crystal & symmetry & case & functional & remark & atomic volume [Å^3/atom] & experimental value \\
\hline
Hf1 N3 Ti1 Zr1 & P3m1 & +3% biaxial strain parallel to (0001) & PBEsol & - & 11 & - \\
ordered Mg₀.₇₅Cd₀.₂₅F₂ & Cmmm & +3% axial strain in the [100] direction & PBEsol & - & 12 & - \\
Ga1 Sb1 Se2 Te1 & R3m & - & PBE+D3(BJ) & - & 26 & - \\
Sr4Cd4Pb3Te3 & Cm & - & PBE & - & 34 & - \\
Rb4CoVO6 & Amm2 & - & PBE+U & - & 18 & - \\
ε-FeSi & P2₁3 & pressure: 12 GPa & PET-OMAD-S (machine-learned potential) & - & 10 & - \\
bcc K & - & - & PET-OMat-S (machine-learned potential) & - & 73 & volume = 75.62 Å³/atom (diffraction) \\
Na2 Pb1 S4 Sr1 & I4̄2m & - & r2SCAN & - & 26 & - \\
Hf2 O6 Ti1 & P3̄m1 & - & PBEsol & - & 10 & - \\
ordered AlP₀.₂₅As₀.₃₇₅Sb₀.₃₇₅ & P3m1 & -1.2% axial strain in the [0001] direction & r2SCAN & - & 24 & - \\
KNaO & F-43m & - & PBEsol & - & 18 & - \\
O2 Zr1 & P4₂/nmc & +3% biaxial strain parallel to (110) & rigid-ion Morse (force field) & doubtful & 12 & unstrained O2 Zr1 (P42/nmc): volume = 11.16 Å³/atom (diffraction) \\
O3 Pb1 Zr1 & Amm2 & +0.5% biaxial strain parallel to (010) & LDA & - & 14 & unstrained O3 Pb1 Zr1 (Amm2): volume = 14.36 Å³/atom (diffraction) \\
Bi1 Li5 O1 & F4̄3m & pressure: 8 GPa & PET-OMAD-S+D3(BJ) (machine-learned potential) & - & 13 & - \\
Co1 Rh1 & P6̄m2 & - & rVV10 & - & 13 & - \\
Pb1 Se1 & Cmcm & - & LDA & - & 27 & Pb1 Se1 (Fm-3m): volume = 28.67 Å³/atom (298 K, diffraction) \\
Ta2Ti3CN4 & Cm & - & PET-MAD-S 1.6 (machine-learned potential) & - & 10 & - \\
Ti8Al4CN3 & P-3m1 & +2% biaxial strain in the (0001) plane & PBEsol & - & 13 & - \\
Ge6 Si5 Sn1 & P3m1 & +1.5% biaxial strain parallel to (0001) & PBEsol & - & 23 & - \\
WTaCN & Pm & +1.5% biaxial strain in the (001) plane & PBEsol & - & 11 & - \\
BaCaZr2O6 & Amm2 & - & SevenNet-0 (machine-learned potential) & - & 15 & - \\
wurtzite ZnSe & P63mc & - & PBEsol & - & 22 & volume = 22.39 Å³/atom (diffraction) \\
Hf2 Mo1 N4 Zr1 & P4mm & pressure: 2 GPa & r2SCAN & - & 11 & - \\
ordered In₀.₅Ga₀.₅N & R3m & -0.5% axial strain in the [0001] direction & GFN1-xTB (tight binding) & - & 15 & - \\